Simulation summary

Q: What does DSH give for a substitutional Bi impurity at the Be site in zinc-blende BeS (1 in 16)?
A: The calculated maximum gap around the Fermi energy is 2.465 eV and the calculated occupied-unoccupied gap is 0.000 eV.
Experiment gives undoped BeS (F-43m) a band gap of 5.5 eV.

Q: What does HSE06+D3 give for a sheet of rhombohedral AlCl₃ in R3̄, #148 (3 layers)?
A: The cleavage energy Ecl is 0.15 J/m2.

Q: What does GGA-PBEsol give for a substitutional Co impurity at the Ge site in orthorhombic MgGeN₂ in Pna2₁, #33 (25% Co) (remark: doubtful)?
A: The calculated maximum gap around the Fermi energy is 0.487 eV.
As measured, MgGeN2 (Pna21) has a band gap of 4.28 eV (film, optical transmittance).

Q: What does r2SCAN meta-GGA give for a (100)-oriented monoclinic Y₂Rh₂Zn surface in C2/c, #15 (4.8 Å film)?
A: The average nearest-neighbor distance ⟨dNN⟩ is 2.548 Å, the film thickness (nucleus to nucleus) is 2.884 Å and the minimum interatomic distance is 2.520 Å.